DFT results

[HSE06] La2ScAlO6 in P4/mmm: calculated band gap Eg = 4.3 eV
[PBEsol] HfNb3N4 in P-6m2, biaxially strained by -2.25% in the (10-10) plane, cell otherwise fixed: average nearest-neighbour interatomic distance = 2.156 Å, shortest Hf nearest-neighbour distance = 2.192 Å, first-shell Hf bond distance (max.) = 2.202 Å
[PBE+D3(BJ)] BiSbTe3 in Cm, Cm ordering, 48% unlike pairs: cell volume per atom = 33 Å³/atom
[optB88-vdW] Pt2Ni2GeSi3 in Pm, -1.6% biaxial strain in the (001) plane: calculated band gap Eg = 0.0 eV
[LAK] CdMnTe2 in Pmmm: magnetic moment per atom = 0.0 Bohr magnetons per atom
[PBEsol] ordered Ga0.75Al0.25N in Cm, uniaxially strained by -1.2% along [001]: calculated Eg^dir = 2.387 eV; vs experiment: Ga0.75Al0.25N (alloy, P63mc): band gap 3.95 eV (film, 106 nm, 300 K, spectroscopic ellipsometry)
[MACE-MPA-0 (machine-learned potential)] Pb2TiSnO6 in Pmm2: cell volume per atom = 14 Å³/atom
[PBE] ScInAlN3 in C2/m: calculated band gap Eg = 2.2 eV